First-principles data

## ordered MgS<sub>0.2</sub>Se<sub>0.8</sub> in I4/mmm, No. 139, (001) biaxial strain, ε = +0.75%
BEEF-vdW results
volume per atom: 20.7 Å³/atom

## MoB2 in Pmmn
MACE-MPA-0 (machine-learned potential) results
bulk modulus B<sub>0</sub>: 268 GPa
experimental value: MoB2 (R-3m): bulk modulus = 299 GPa (powder, synchrotron XRD in a diamond anvil cell)

## Sc<sub>3</sub>Zn<sub>2</sub>Ga in P-3m1, No. 164, +1.6% biaxial strain in (0001), no Poisson relaxation
PET-OMat-S (machine-learned potential) results
lowest optical phonon frequency at Γ (imaginary shown as negative): 98.34 cm-1

## BaMgB2O5 in C2, #5
HSE06+BSE results
binding energy E<sub>bind</sub> of the lowest momentum-direct exciton: 0.903 eV
lowest optically allowed excitonic transition energy: 5.510 eV
RI at 589 nm (incl. excitons): 1.746